Simulation summary

Formula & Space group & System & Method & Remark & Result & measured \\
\hline
Pd4NiCuSn2 & Pmmm, no. 47 & - & HISS & - & atomic volume 15.0 Å^3/atom & - \\
PrCuO3 & R-3c, no. 167 & +1.12% shear strain between [11-20] and [0001] & PBEsol & - & mean nearest-neighbor separation 2.021 angstrom; shortest bond length from Pr to its first coordination sphere 2.225 angstrom; longest Pr bond length in the first coordination shell 2.231 angstrom & - \\
K2Ga2As3 & P21/c, no. 14 & +2.25% uniaxial strain along [100] & PBEsol & - & softest optical mode frequency at q = 0 (negative if unstable) 27.42 cm-1 & - \\
Cu2Cr3VS8 & R-3m, no. 166 & - & r²SCAN+rVV10 & - & atomic volume 16.9 Å^3/atom & - \\
LaPtSbO6 & P-31c & - & SevenNet-0 (machine-learned potential) & - & atomic volume 14.3 Å^3/atom & - \\
CsKMoBr6 & F-43m & on the lattice of CsKUBr6 & PBEsol+DMFT & - & largest long-lived d-shell local moment in the paramagnetic state 1.893 μB; maximum equal-time d-shell moment 2.325 μB & - \\
La2PBr2 & P-3m1 & - & SG4 & doubtful: it includes the strain energy of another functional's geometry & formation energy per atom -1.87 eV/atom & - \\
Zn7S3Se4 & Imm2 & +1% biaxial strain in the (001) plane & Stillinger-Weber (force field) & - & E_strained − E_unstrained 1.477 meV per atom; average in-plane stress (σ_xx + σ_yy)/2 (tensile > 0) 1.096 GPa & - \\
TiPdGe & Pnma, no. 62 & - & PET-OMat-S (machine-learned potential) & - & atomic volume 15.8 Å^3/atom & TiPdGe (P-62m): volume 15.52 Å³/atom (293 K, diffraction) \\
CoPt2Pd & P4/mmm, no. 123 & spins 90° spiral & WC & - & magnetic moment 0.00 Bohr magnetons per atom & - \\
arsenic triselenide (As2Se3) & P-3m1, no. 164 & - & LDA & - & formation energy per atom -0.12 eV/atom & As2Se3 (phase not stated): formation enthalpy -102.6 kJ/mol \\
Pb3Nb2O8 & R-3m, no. 166 & - & MS2 & - & CBM effective mass 1.57 m_0 & - \\
LiLa2FeO6 & R-3, no. 148 & -3% biaxial strain in the (11-20) plane & PBEsol+SOC & not the ground state & highest spin moment of any atom 2.244 μB; magnitude of the largest atomic orbital magnetic moment 0.002 μB & - \\
AuAlSe2 & I-42d, no. 122 & on the lattice of AgAlSe2 & HSEsol & - & CBM effective mass 0.10 m_0 & - \\
C5FeO5 & C2/c, no. 15 & at 2 GPa & r²SCAN+D3(BJ) & - & longest O bond length in the first coordination shell 1.144 angstrom; volume change -11.54 % & - \\
Ca2Pt & R-3m & on the lattice of Ba2Pt & HSE06 & - & calculated band gap 0.00 eV & - \\
V3GaC & Pm-3m, no. 221 & - & HSE06 & - & density of states N(E) averaged over approximately E_F ± 0.2 eV 0.261 states/eV per atom; spin polarization near E_F -5.19 %; highest spin moment of any atom 1.462 μB & - \\
MgAl2GeO6 & P-3m1, no. 164 & -2.4% biaxial strain in the (0001) plane & QSGW & - & calculated band gap 4.68 eV & - \\
Sc2Se2Te & Immm, no. 71 & +1% biaxial strain in the (001) plane, other dimensions held & mBJ & - & hole effective mass m_h* harmonically averaged over directions 0.303 m_0 & - \\
ordered VSe1.5Te0.5 & R3m, no. 160 & - & rVV10 & - & ρ 5.810 g/cm^3; mean nearest-neighbor separation 2.562 angstrom; a 3.451 angstrom; lattice parameter c 38.78 angstrom; avg. NN distance at the V site (6 neighbors) 2.582 angstrom & - \\
CaLaPt2Ni6B2 & P6/mmm, no. 191 & -1% biaxial strain in the (0001) plane & WC & - & atomic volume 13.2 Å^3/atom & - \\
Sr2Ca2MgCdP4 & Cm, no. 8 & +2% uniaxial strain along [100] & r2SCAN & - & a 17.03 angstrom; unit-cell parameter b 4.258 angstrom; lattice parameter c 6.939 angstrom; ρ 3.406 g/cm^3; mean nearest-neighbor separation 2.757 angstrom; shortest bond length from Sr to its first coordination sphere 3.070 angstrom & - \\
LuWF6 & Fm-3m, no. 225 & - & PET-MAD-S 1.6 (machine-learned potential) & - & atomic volume 18.1 Å^3/atom & - \\
Pt5Ni3 & P4/mmm, no. 123 & spins alternating (110) planes & vdW-DF2 & - & calculated band gap 0.00 eV & - \\